Q: What does r2SCAN meta-GGA give for strontium copper silicide (SrCuSi) [I4$_{1}$md]?
A: The calculated VBM–CBM gap is 0.0 eV.

Task: estimate the GFN1-xTB (tight binding) result for Ga2AlP2As [P3m1] (+2.4% biaxial strain in the (0001) plane).
Answer: cell volume per atom 23 Å³ per atom

Task: estimate the HSE06+D3(BJ) result for 1T-VTe2 [P-3m1] (-4.5% biaxial strain in the (0001) plane).
Answer: cell volume per atom 23 Å³ per atom
Experimentally, unstrained VTe2 (C2/m) has a volume of 24.47 Å³/atom (diffraction).

Task: estimate the DD-r2SCANH result for ordered Zn$_{0.5}$Hg$_{0.5}$O [C2/c].
Answer: calculated VBM–CBM gap 2.8 eV

Task: estimate the DFT (PBEsol) result for Mg$_{2}$ZnY$_{2}$Mn intermetallic [I4mm] (remark: doubtful: the cell and its end members may not have kept one structure).
Answer: energy of mixing ΔE$_{mix}$ (reference states: Mg$_{3}$Y$_{2}$Mn and Zn$_{3}$Y$_{2}$Mn, both in space group P4/mmm) 18.59 meV per atom

Q: What does PBEsol+U give for MgLa2SiO6 [C2/m]?
A: The calculated lowest direct bandgap is 3.761 eV.

Task: estimate the r2SCAN+rVV10 result for magnesium zinc tin oxide (MgZnSn$_{2}$O$_{6}$) [R3].
Answer: cell volume per atom 11 Å³ per atom

Task: estimate the DFT (PBEsol) result for CdHg3STe3 [Amm2] (+1.6% biaxial strain in the (001) plane, other dimensions held).
Answer: minimum optical phonon frequency ω$_{min}$ at the Γ point (imaginary modes negative) 18.50 cm-1

Q: What does DFT (PBEsol) give for TaIr intermetallic [Cmcm]?
A: The B$_{0}$ is 282 GPa.

Q: What does HSE06+D3(BJ) give for W2NbS3Se3 [Cm] (remark: doubtful: it includes the strain energy of another functional's geometry)?
A: The heat of formation is -0.9 eV atom⁻¹.

Task: estimate the r2SCAN+SOC result for TiZnSb [P4/nmm].
Answer: heat of formation -0.2 eV atom⁻¹

Task: estimate the PET-MAD-S 1.6 (machine-learned potential) result for sodium lithium magnesium telluride (NaLiMgTe$_{2}$) [P3m1].
Answer: heat of formation -1.2 eV atom⁻¹

Q: What does DFT (PBEsol) give for LuPd$_{4}$In intermetallic [F$\bar{4}$3m]?
A: The heat of formation is -0.6 eV atom⁻¹.

Task: estimate the r2SCAN meta-GGA result for tungsten indium oxide (WInO$_{4}$) [P2$_{1}$/c] (uniaxial strain ∥ [100]: -3.6%, transverse dimensions constant).
Answer: minimum optical phonon frequency ω$_{min}$ at the Γ point (imaginary modes negative) 90.16 cm-1

Q: What does LAK give for Pb$_{3}$GeSi$_{6}$ [R3m] (with the lattice vectors of Sn$_{3}$GeSi$_{6}$)?
A: The electronic DOS in a window of about ±0.2 eV centered on the Fermi energy is 0.107 states/eV per atom.

Q: What does BEEF-vdW give for AuYSSe [Cmm2]?
A: The cell volume per atom is 23 Å³ per atom.